DFT results

[GGA-PBEsol] Hf4AgIn3 (space group I4/mmm, tetragonal), +3% equibiaxial strain in (100), other strain components zero: electronic DOS in a window of about ±0.2 eV centered on the Fermi energy = 0.800 states/eV per atom, E_strain = 25.81 meV per atom, ⟨σ∥⟩ (tension positive) = 6.538 GPa
[HSE06+D3(BJ)] AgF2 (space group Cmce), +1.5% biaxial strain in the (010) plane: average volume per atom = 15 Å³ per atom [lab value: unstrained AgF2 (Pbca): volume 13.80 Å³/atom (diffraction)]
[GGA-PBEsol] AgZn2GaS4 (space group Fmm2, orthorhombic): average volume per atom = 20 Å³ per atom
[GGA-PBEsol] Na3PuO4 (space group Fmmm, orthorhombic): magnetic moment = 0.4 μB/atom
[rMS-RPBEl] CaMnAlIn2 (space group P4/mmm, tetragonal) (remark: not the ground state; doubtful): average volume per atom = 23 Å³ per atom
[GGA-PBEsol] TaCo3Al2 (space group P4/mmm, tetragonal) (remark: doubtful: two programs disagree under PBEsol): k (589 nm) = 3.188
[HSE] La2Cu2O5 (space group Pbam, orthorhombic), +2.4% equibiaxial strain in (001), other strain components zero: electronic DOS in a window of about ±0.4 eV centered on the Fermi energy = 0.181 states/eV per atom, E_strain = 11.75 meV per atom, ⟨σ∥⟩ (tension positive) = 5.880 GPa
[MACE-MPA-0 (machine-learned potential)] RhIrNi2Al4 (space group Pmm2): GH = 78.51 GPa, Young's modulus (Voigt–Reuss–Hill average) = 207.6 GPa, ν (Hill average) = 0.322, longitudinal sound speed in the polycrystalline material = 5.979 km/s, aggregate shear-wave velocity VS = 3.062 km/s, Debye temperature derived from elastic moduli = 435.4 K
[r²SCAN] Mg2Sc2Pt3 (space group R-3m, rhombohedral), biaxially strained by -1.5% in the (0001) plane: average volume per atom = 18 Å³ per atom
[HSE06+D3] Kr (space group Fm-3m), at 1.5 GPa: conduction-band effective mass = 0.42 m_e [lab value: Kr (solid, Fm-3m) at ambient pressure: electron mass 0.5 m_e (from Wannier series of methyl iodide impurity, impurity absorption spectra)]
[r2SCAN+rVV10] Ni2Cu3Pt3Al2 (space group Pm, monoclinic): magnetic moment = 0.2 μB/atom
[vdW-DF-C09] C5H5NO3S (space group P2_1/c, monoclinic): conduction-band effective mass = 2.29 m_e
[PET-OMat-S (machine-learned potential)] Ca2Pd2Al (space group Fdd2, orthorhombic): lowest Γ-point phonon frequency excluding acoustic modes (imaginary reported as negative) = 65.71 cm-1
[HSE] Si3GeC6 (space group Cm), +2.4% uniaxial strain along [100]: computed band gap = 1.1 eV
[PBEsol+SOC] CrAl (space group Fd-3m, cubic): maximum atom-resolved spin moment = 1.350 μB, magnitude of the largest atomic orbital magnetic moment = 0.004 μB
[r²SCAN] HfSiC2 (space group R3m), on the lattice of TiSiC2: mean nearest-neighbour distance = 1.913 Å, average Hf-site bond length (4 nearest neighbors) = 2.050 Å
[GGA-PBEsol] PtFe5 (space group C2/m, monoclinic), ferromagnetic configuration: electronic DOS in a window of about ±0.2 eV centered on the Fermi energy = 0.791 states/eV per atom, spin polarisation near the Fermi level = -34.09 %, maximum atom-resolved spin moment = 2.657 μB
[GGA-PBEsol] Sc5CoGa4 (space group P4/mmm, tetragonal), biaxially strained by -3% in the (001) plane: computed band gap = 0.0 eV
[rVV10] Sn4TeS7 (space group P3m1, trigonal), +3% equibiaxial strain in (0001), other strain components zero: lowest Γ-point phonon frequency excluding acoustic modes (imaginary reported as negative) = 59.45 cm-1
[r2SCAN+SOC] Sc4ZrAg (space group P4/mmm, tetragonal): formation energy = -0.1 eV atom⁻¹
[r²SCAN] ScCuS2O8 (space group C2/m, monoclinic): E_onset (α = 10 μm⁻¹) = 5.461 eV, R(589 nm) = 7.324 %, n(589 nm) = 1.742, k (589 nm) = 0.000, n(193 nm) = 1.493, k (193 nm) = 0.336
[rev-vdW-DF2] HfZr2S5Te (space group P1) (remark: doubtful): conduction-band effective mass = 0.55 m_e
[PET-OMAD-S (machine-learned potential)] Cd2Si2SbPAs2 (space group C2, monoclinic): formation energy = -0.1 eV atom⁻¹
[OFR2] ReFe4Co4Ni (space group P4mm, tetragonal): magnetic moment = 1.8 μB/atom
[HSE] Cd3HgTe4 (space group Fmm2, orthorhombic): average volume per atom = 35 Å³ per atom
[PBEsol+DMFT] KV2S2O (space group P4/mmm, tetragonal), biaxially strained by -0.8% in the (001) plane: max. long-lived d moment (PM state) = 1.906 μB, highest instantaneous on-site magnetic moment of the d electrons = 2.365 μB
[r2SCAN+rVV10] SnC2O4 (space group C2/c), -0.5% biaxial strain in the (001) plane: E_strain = 0.250 meV per atom, ⟨σ∥⟩ (tension positive) = -0.259 GPa
[AM05] MnGaGe (space group P4/nmm, tetragonal), ferromagnetic configuration (remark: doubtful: the result may owe much to the strain of another method's geometry): maximum atom-resolved spin moment = 2.365 μB [lab value: MnGaGe (Cu2Sb type, P4/nmm): ordered moment 1.66 μB (for Mn, M(I) site)]
[WC] Rh2AgGe (space group Pm-3m): computed band gap = 0.0 eV
[r²SCAN] Cs2K2HfSe4 (space group C222, orthorhombic): computed band gap = 2.8 eV
[GGA-PBEsol] YMo4Cu3O12 (space group Im-3, cubic) (remark: without LO-TO splitting): ω_max(Γ) = 635 cm-1
[r²SCAN] Nb2SbO7F (space group Cmmm), +1.5% biaxial strain in the (001) plane: directionally averaged hole effective mass (harmonic mean) = 2.296 m_e, E_strain = 8.738 meV per atom, ⟨σ∥⟩ (tension positive) = 7.958 GPa